First-principles data

compound & symmetry & case & measured & method & remark & result \\
\hline
greenockite (cadmium sulfide) & - & - & CdS (F-43m): highest zone-centre phonon = 246 cm⁻¹ (film, 4.1 nm, 100 K, in situ resonant Raman) & SevenNet-l3i5+D3(BJ) (machine-learned potential) & without LO-TO splitting & highest zone-center phonon 285 cm⁻¹ \\
SnWO5 & Pmn2_1 & +1.5% uniaxial strain along [100] & - & DFT-PBE & - & electron effective mass 0.70 electron masses \\
cubic BaZrO3 & Pm-3m & - & band gap = 5.3 eV (cubic perovskite) & GW (G0W0 from PBE) & - & computed band gap 4.75 eV \\
PtPb3Se2Te2 & Pm & - & - & SevenNet-0 (machine-learned potential) & without LO-TO splitting & highest zone-center phonon 210 cm⁻¹ \\
PdNb2S3Se3 & - & free-standing 2D crystal, +4.8% biaxial strain in its plane & - & DFT-r2SCAN & - & density of states within about 0.2 eV of the Fermi level 0.136 states/eV per atom; energy relative to the unstrained cell 49.83 meV/atom; mean in-plane stress, positive in tension 4.420 N/m \\
ordered Cd0.2Zn0.8Se & I-4m2 & -2.4% biaxial strain in the (001) plane & Cd0.2Zn0.8Se (alloy, zincblende, F-43m): band gap = 2.37 eV (film, 300 K, spectroscopic ellipsometry) & DFT-PBE & - & computed smallest direct gap 0.915 eV \\
InAlO3 & R3c & - & - & DFT-PBE & - & lowest optical phonon at the zone centre (negative if imaginary) 133.6 cm⁻¹ \\
MgCoNbO4 & P4_122 & - & - & PBE+U & - & largest spin moment on one atom 2.620 μB \\
galena (lead sulfide) & - & - & - & SevenNet-0 (machine-learned potential) & - & highest zone-centre vibration of the computed cell 232.9 cm⁻¹ \\
TaNbCo4 & P-6m2 & -1% biaxial strain in the (0001) plane & - & DFT-PBEsol & - & volume 12.0 Å³ per atom \\
2H-SiC & P63mc & -0.75% biaxial strain in the (0001) plane & unstrained SiC (3-layer polytype, F-43m): highest zone-centre phonon = 795 cm⁻¹ (Raman) & PET-OMat-S (machine-learned potential) & without LO-TO splitting & highest zone-center phonon 814 cm⁻¹ \\
ordered In0.75Ga0.25Te & I422 & +1.5% biaxial strain in the (001) plane & - & DFT-PBEsol & - & volume 30.1 Å³ per atom \\